{"formula": "orthorhombic Al2PAs", "sg": "Ima2", "xc": "TPSS", "conduction-band effective mass [m₀]": 0.30}
{"formula": "monoclinic ZrPtS4", "sg": "P2/m", "case": "uniaxial [001] strain of +2%", "xc": "MACE-MPA-0+D3(BJ) (machine-learned potential)", "V/N [Å3/atom]": 20.5}
{"formula": "zirconium(IV) selenide", "case": "two-dimensional (2D) nanosheet", "xc": "HSE06 hybrid DFT", "ionization potential (IP) [eV]": 6.00}
{"formula": "TaMoC2", "sg": "P-3m1", "xc": "DFT-LDA", "formation energy from the elements [eV atom⁻¹]": -0.11}
{"formula": "rhombohedral Ca2O", "sg": "R-3m", "case": "in the Ca2N lattice", "xc": "DFT-LDA", "basal-plane ρλ [10⁻¹⁶ Ω m²]": 19.51, "ρ0λ along c [10⁻¹⁶ Ω m²]": 58.55}
{"formula": "monoclinic Cs2Ni2Cl3I3", "sg": "Cm", "xc": "DFT (PBE)", "maximum spin magnetic moment on a single atom [μB]": 1.364}
{"formula": "Ge2Ga2Te5", "sg": "P-3m1", "xc": "rev-vdW-DF2", "V/N [Å3/atom]": 27.2}
{"formula": "orthorhombic BaPbSn2O6", "sg": "Pmm2", "xc": "TPSS", "V/N [Å3/atom]": 14.1}
{"formula": "HfPtS2Se2", "case": "two-dimensional (2D) nanosheet", "xc": "PBE0@PBE", "remark": "doubtful", "electron affinity (EA) [eV]": 4.69}
{"formula": "orthorhombic KInHf2Se6", "sg": "Amm2", "xc": "DFT (PBEsol)", "V/N [Å3/atom]": 28.0}
{"formula": "trigonal SiGe", "sg": "P3m1", "case": "+2% equibiaxial strain in (10-10)", "xc": "r2SCAN meta-GGA", "calculated lowest direct band-gap energy E_dir [eV]": 0.901}
{"formula": "hexagonal AlCu", "sg": "P-6m2", "case": "uniaxial [1-100] strain of +1%", "xc": "DFT-LDA", "V/N [Å3/atom]": 12.8, "experiment": "unstrained AlCu (C2/m): volume = 14.03 Å³/atom (diffraction)"}
{"formula": "rorisite (CaFCl)", "xc": "DFT (PBE)", "V/N [Å3/atom]": 17.7, "experiment": "volume = 17.23 Å³/atom (diffraction)"}
{"formula": "CuAu-ordered Ga2SbAs", "sg": "P-4m2", "case": "+0.8% biaxial strain in the (100) plane", "xc": "PET-OMat-S (machine-learned potential)", "V/N [Å3/atom]": 27.2}
{"formula": "trigonal AgCuIn", "sg": "P3m1", "xc": "r2SCAN meta-GGA", "D(E) averaged from about 0.2 eV below to about 0.2 eV above EF [states/eV per atom]": 0.260, "average Fermi velocity [10⁵ m/s]": 11.17}
{"formula": "InGaAlP3", "sg": "P3m1", "xc": "HSE06 hybrid DFT", "calculated lowest direct band-gap energy E_dir [eV]": 1.644}